{"compound": "YSn3", "space_group": "Fm-3m", "system": "at 3 GPa", "method": "LDA", "remark": "doubtful", "avg. Fermi velocity v_F [10⁵ m/s]": 6.073}
{"compound": "TiSi", "space_group": "P63/mmc, hexagonal", "method": "LDA", "avg. Fermi velocity v_F [10⁵ m/s]": 2.984, "relative energy E_rel (reference: Pnma structure) [meV atom⁻¹]": 448.6}
{"compound": "MoSiC2", "space_group": "P3m1", "system": "+3% biaxial strain in the (10-10) plane", "method": "PBEsol", "avg. Fermi velocity v_F [10⁵ m/s]": 3.545, "E_strained − E_unstrained [meV atom⁻¹]": 27.71, "half-trace of the in-plane stress tensor (compression negative) [GPa]": 12.51}
{"compound": "L12-ordered NiPd3", "system": "on the lattice of Al3Ni", "method": "LAK", "remark": "doubtful", "avg. Fermi velocity v_F [10⁵ m/s]": 2.987}
{"compound": "AgNiPCl", "space_group": "R3m", "method": "LDA", "avg. Fermi velocity v_F [10⁵ m/s]": 2.381}
{"compound": "HfTiGe2", "space_group": "Amm2, orthorhombic", "system": "+3% biaxial strain in the (001) plane", "method": "SCAN", "remark": "doubtful", "avg. Fermi velocity v_F [10⁵ m/s]": 3.776}
{"compound": "Au", "space_group": "Im-3m", "method": "rev-vdW-DF2", "remark": "doubtful", "avg. Fermi velocity v_F [10⁵ m/s]": 13.93}
{"compound": "L12 LaPb3", "space_group": "Pm-3m", "method": "LDA", "remark": "doubtful", "avg. Fermi velocity v_F [10⁵ m/s]": 5.262}
{"compound": "rock salt EuO", "system": "-0.5% uniaxial strain along [111]", "method": "PBE", "avg. Fermi velocity v_F [10⁵ m/s]": 1.365, "maximum atom-resolved spin moment [μ_B]": 6.571, "E_strained − E_unstrained [meV atom⁻¹]": 0.253, "uniaxial normal stress (compression negative) [GPa]": -0.728, "experiment": "unstrained EuO (rock salt, Fm-3m): ordered moment 6.9 μB (for Eu)"}
{"compound": "BaSi", "space_group": "Cmcm", "method": "PBEsol", "remark": "doubtful", "avg. Fermi velocity v_F [10⁵ m/s]": 2.885}
{"compound": "InGaNSb", "space_group": "R3m, rhombohedral", "system": "-2.4% uniaxial strain along [0001], other dimensions held", "method": "PBEsol", "remark": "doubtful", "avg. Fermi velocity v_F [10⁵ m/s]": 4.184, "E_strained − E_unstrained [meV atom⁻¹]": 5.116}
{"compound": "Sb", "space_group": "Pm-3m, cubic", "method": "SCAN", "avg. Fermi velocity v_F [10⁵ m/s]": 16.36}
{"compound": "Li2CdPb", "space_group": "Fm-3m, cubic", "method": "PBEsol", "remark": "doubtful", "avg. Fermi velocity v_F [10⁵ m/s]": 10.60}
{"compound": "tetra-auricupride (AuCu)", "method": "PBE+D3(BJ)", "remark": "doubtful", "avg. Fermi velocity v_F [10⁵ m/s]": 10.85}
{"compound": "L12 Ni3Ge", "space_group": "Pm-3m", "method": "LDA", "avg. Fermi velocity v_F [10⁵ m/s]": 1.662, "isotropic shear modulus μ (Hill approximation) [GPa]": 105.7, "modulus of elasticity (Hill average) [GPa]": 277.2, "C11 [GPa]": 353.6, "C12 [GPa]": 189.6, "C44 [GPa]": 125.4, "experiment": "C11 263 GPa (single crystal), C12 143 GPa (L12), C44 103 GPa (L12)"}
{"compound": "VTiSi2", "space_group": "Cmmm, orthorhombic", "system": "on the lattice of HfTiSi2", "method": "LAK", "remark": "doubtful", "avg. Fermi velocity v_F [10⁵ m/s]": 3.073}